DFT results

Al₃Nb₃N₈ (space group Pm), on the lattice of Al3V3N8 by rev-vdW-DF2 -> electron effective mass m* 0.89 m0
PdReS4 (space group P2/m) by LDA -> calculated energy band gap 0.00 eV
LaPt₂GePb (space group Pmm2) by PET-MAD-S 1.6 (machine-learned potential) -> frequency of the lowest Γ-point optical mode (negative values denote imaginary frequencies) -51.28 cm-1
Mn₆FeCu (space group Pm3̄) by PET-OMat-S (machine-learned potential) -> ΔHf 0.07 eV per atom
Hf₂TiCN₂ (space group I4mm), +1% biaxial strain in the (001) plane by PW91 -> average DOS within approximately ±0.2 eV of the Fermi level 0.329 states/eV per atom
ordered Sr₀.₅Ca₀.₅ZrO₃ (space group P4/mmm) by SevenNet-l3i5 (machine-learned potential) -> frequency of the lowest Γ-point optical mode (negative values denote imaginary frequencies) -192.0 cm-1
ordered PbZr₀.₅Ti₀.₅O₃ (space group P4mm) by WC (remark: doubtful: it includes the strain energy of another functional's geometry) -> ΔHf -2.44 eV per atom
B₂AsSb (space group R3m) by GLLB-SC -> orientationally averaged effective hole mass (harmonic average) 0.222 m0
niobium arsenide (space group I4₁md) by optB88-vdW (remark: without LO-TO splitting) -> top zone-centre optical mode 265 cm-1; vs measured: highest zone-centre phonon = 268 cm⁻¹ (at room temperature, by Raman spectroscopy, on a single crystal)
Sr3PdVO6 (space group R-3c) by r²SCAN -> maximum local spin moment 2.350 μ_B
ordered Hf₀.₅Zr₀.₅GeS₄ (space group P2) by PBE -> electron effective mass m* 0.42 m0
delta-tungsten mononitride (space group P6̄m2) by RPBE -> V/N 10.5 Å3/atom; vs measured: volume = 10.23 Å³/atom (diffraction)
Cd2SeTe (space group R3m), +3% biaxial strain in the (0001) plane, other dimensions held by PBEsol -> strain energy 16.03 meV atom⁻¹, average in-plane stress (σxx + σyy)/2 (tensile > 0) 2.761 GPa
ordered AlP₀.₃₇₅As₀.₆₂₅ (space group Pm), -3.6% uniaxial strain along [001] by PBEsol (remark: doubtful) -> ε(0) 11.1
Au2Pb (space group Fd-3m), -2% biaxial strain in the (001) plane by PBEsol (remark: without LO-TO splitting) -> top zone-centre optical mode 192 cm-1
ZrTi₂S₄Se₂ (space group P3m1) by PBE+D3(BJ) -> V/N 20.0 Å3/atom